C3H3O3F4 (C2/c): calculated and measured properties

Volume. In the lab it is 11.06 Å³/atom (293 K, diffraction). Calculations give 10.66 Å³/atom with PET-OMat-S+D3(BJ) (machine-learned potential), 10.05 Å³/atom with r2SCAN+rVV10, 9.457 Å³/atom with DFT-LDA and 10.22 Å³/atom with rVV10.